compound  symmetry  case  theory  remark  result  expt.
alpha-gallium mononitride  -  -  PBEsol  -  volume 11.8 Å³/atom  volume 11.52 Å³/atom (diffraction)
SnGeO4  Cmmm  -  CHGNet 0.3.0 (machine-learned potential)  without LO-TO splitting  top optical phonon 734 cm-1  -
2H-Si₀.₅Ge₀.₅  -  -1.5% uniaxial strain along [1-100]  PW91  -  lowest optical phonon at the zone centre (negative if imaginary) 70.12 cm⁻¹  -
Al₆PAs₃Sb₂  #156  +1.6% biaxial strain in the (10-10) plane, other dimensions held  PBE  doubtful: the gap is so narrow that the bands may be inverted  mean electron mass 0.11 m_e  -
La3Ti2AlO9  P-3m1  +3% shear strain between [0001] and [11-20]  PBE  -  net moment 0.06 μB/atom  -
ordered Mg₀.₅Zn₀.₅Te  #115  -  LDA  without LO-TO splitting  top optical phonon 283 cm-1  -
ordered AlP₀.₂₅As₀.₇₅  #215  +2% uniaxial strain along [001], other dimensions held  PBEsol  without LO-TO splitting  top optical phonon 385 cm-1  -
carborundum  #187  -  SCAN  doubtful: it includes the strain energy of another functional's geometry  energy of formation -0.14 eV/atom  SiC (phase not stated): formation enthalpy -15 kcal/mol (298 K)